According to DFT-r2SCAN, AlB2-type CaSi2 (at 10 GPa) has a cell volume per atom of 18 A^3/atom. Experiment gives CaSi2 (P-3m1) at ambient pressure a volume of 22.25 Å³/atom (diffraction).
According to DFT-r2SCAN, MgS3Zn2 (space group I-4m2, tetragonal) (at 2 GPa) has a cell volume per atom of 20 A^3/atom.
According to SevenNet-l3i5 (machine-learned potential), BBeSi (space group F-43m, cubic) has a cell volume per atom of 9 A^3/atom.
At the DFT (LDA) level, Cd2Cu (space group Fm-3m, cubic) shows a cell volume per atom of 19 A^3/atom.
At the DFT-r2SCAN level, HfZrAl (space group P63/mmc) shows a cell volume per atom of 20 A^3/atom.
At the DFT-PBEsol level, Nb2Pb (space group I4/mmm, tetragonal) shows a cell volume per atom of 19 A^3/atom.
At the PET-MAD-S 1.6 (machine-learned potential) level, HKSn (space group P2_1/m, monoclinic) shows a cell volume per atom of 28 A^3/atom.
At the MACE-MPA-0 (machine-learned potential) level, O8SiSn6 (space group F-43m, cubic) shows a cell volume per atom of 19 A^3/atom. Experiment gives O8SiSn6 (P63mc) a volume of 18.77 Å³/atom (diffraction).
At the DFT-HSE06 level, Ag3Sb (space group Pmmn, orthorhombic) (+2.25% biaxial strain in the (010) plane) shows a cell volume per atom of 20 A^3/atom. In experiments on unstrained Ag3Sb (Pmmn), the volume is 19.03 Å³/atom (diffraction).
At the DFT-PBEsol level, Hf3TiPd2 (space group P4mm) (-1.6% biaxial strain in the (001) plane) shows a cell volume per atom of 18 A^3/atom.
At the rSCAN level, cubic perovskite O3SiSr (at 10 GPa) shows a cell volume per atom of 9 A^3/atom. In the lab, O3SiSr (C2/c) at ambient pressure shows a volume of 14.87 Å³/atom (293 K, diffraction).
According to PET-OMat-S (machine-learned potential), ordered KNa0.5Li0.5Te (space group P-4m2, tetragonal) has a cell volume per atom of 33 A^3/atom.
At the HISS level, AgBr6Cu (space group R-3, rhombohedral) shows a cell volume per atom of 27 A^3/atom.
According to rVV10, PtSSe (space group P3m1) (at 6 GPa) has a cell volume per atom of 18 A^3/atom.
At the rMS-RPBEl level, AgAs2In3Se2 (space group P-4m2, tetragonal) shows a cell volume per atom of 29 A^3/atom.
At the DFT-HSE06 level, CoLa3Sn (space group Pm-3m, cubic) (+0.8% biaxial strain in the (111) plane) shows a cell volume per atom of 30 A^3/atom.
According to PET-MAD-S 1.6 (machine-learned potential), As3Ga6P2Sb (space group P3m1, trigonal) has a cell volume per atom of 23 A^3/atom.
According to PET-OMat-S+D3(BJ) (machine-learned potential), AsGeSe (space group Pnna, orthorhombic) (+2.25% uniaxial strain along [010]) has a cell volume per atom of 25 A^3/atom. Experiment gives unstrained AsGeSe (Pnna) a volume of 24.94 Å³/atom (diffraction).
According to EAM (force field), full-Heusler AlFe2Ta (space group Fm-3m, cubic) (+2.4% biaxial strain in the (110) plane) has a cell volume per atom of 14 A^3/atom.
At the DFT-PBEsol level, MoNb2V (space group C2, monoclinic) shows a cell volume per atom of 16 A^3/atom.
At the DFT-r2SCAN level, Na2Rb2Te4Ti (space group C222, orthorhombic) shows a cell volume per atom of 42 A^3/atom.
At the SevenNet-0 (machine-learned potential) level, O3TiZn (space group P-1, triclinic) (+2% biaxial strain in the (001) plane) shows a cell volume per atom of 15 A^3/atom.
According to DFT-PBEsol, Ba5Ca (space group P4/mmm, tetragonal) has a cell volume per atom of 55 A^3/atom.
At the DFT-r2SCAN level, ordered Hg0.25Zn0.75S0.25Se0.75 (space group P3m1, trigonal) shows a cell volume per atom of 23 A^3/atom.
According to HISS, GeSiTa (space group I4mm, tetragonal) has a cell volume per atom of 15 A^3/atom.
According to HISS, Nb2Ru (space group P-3m1, trigonal) (at 6 GPa) has a cell volume per atom of 16 A^3/atom.
At the vdW-DF3-opt2 level, CuNi2Pb (space group I4/mmm, tetragonal) shows a cell volume per atom of 14 A^3/atom.
At the HISS level, AuCuInPt (space group F222, orthorhombic) shows a cell volume per atom of 16 A^3/atom.
At the PET-OMat-S (machine-learned potential) level, CaNiP2Pd (space group I-4m2, tetragonal) shows a cell volume per atom of 16 A^3/atom.
At the vdW-DF level, CsNaS (space group R-3m) shows a cell volume per atom of 37 A^3/atom. In the lab, CsNaS (P4/nmm) shows a volume of 30.43 Å³/atom (diffraction).
At the DFT-PBEsol level, Nb3W5 (space group Pm, monoclinic) shows a cell volume per atom of 17 A^3/atom.
At the DFT-HSE06 level, ordered Mg0.75Hg0.25Se (space group Pm-3m, cubic) shows a cell volume per atom of 21 A^3/atom.